{"compound": "Ti4AuAsO2", "space_group": "P-6m2", "method": "MS1", "volume per atom [Å^3/atom]": 13}
{"compound": "SeSnTa2Te5", "space_group": "Cm", "method": "optB88-vdW", "volume per atom [Å^3/atom]": 30}
{"compound": "CaH6MgSr", "space_group": "P3m1", "method": "WC", "volume per atom [Å^3/atom]": 11}
{"compound": "Cu3Au-type Cu3Pd", "method": "WC", "volume per atom [Å^3/atom]": 12, "measured": "volume = 12.56 Å³/atom (diffraction)"}
{"compound": "AlRuTi", "space_group": "Amm2", "method": "r2SCAN meta-GGA", "volume per atom [Å^3/atom]": 15}
{"compound": "S3Sb2Sc2Te3", "space_group": "P2/m", "method": "r2SCAN+D3(BJ)", "volume per atom [Å^3/atom]": 27}
{"compound": "Pd5Si2Y2", "space_group": "P4/mmm", "method": "rev-vdW-DF2", "volume per atom [Å^3/atom]": 17}
{"compound": "AuCl4Cs5", "space_group": "C2/m", "method": "PET-OMAD-S+D3(BJ) (machine-learned potential)", "volume per atom [Å^3/atom]": 39}
{"compound": "Ca3NSb2Sc", "space_group": "Immm", "system": "+0.5% uniaxial strain along [010]", "method": "r2SCAN meta-GGA", "volume per atom [Å^3/atom]": 24}
{"compound": "Bi2Hf6Hg", "space_group": "P-62m", "method": "r2SCAN+rVV10", "volume per atom [Å^3/atom]": 22}
{"compound": "CFI3", "space_group": "Pnma", "system": "at 6 GPa", "method": "r2SCAN+rVV10", "volume per atom [Å^3/atom]": 24}
{"compound": "Hf2ZrO", "space_group": "Cc", "method": "r2SCAN+D3(BJ)", "volume per atom [Å^3/atom]": 17}
{"compound": "Cd4SnSiO8", "space_group": "P2/m", "system": "at 6 GPa", "method": "DFT (PBEsol)", "volume per atom [Å^3/atom]": 11}
{"compound": "Hg3PbSSe3", "space_group": "P3m1", "system": "-1.5% biaxial strain in the (0001) plane", "method": "DFT (PBEsol)", "volume per atom [Å^3/atom]": 30}
{"compound": "HgLiTe2Tl", "space_group": "I-4m2", "method": "AM05", "volume per atom [Å^3/atom]": 29}
{"compound": "C6H3Cl3", "space_group": "C2/c", "system": "at 4 GPa", "method": "rVV10", "volume per atom [Å^3/atom]": 12}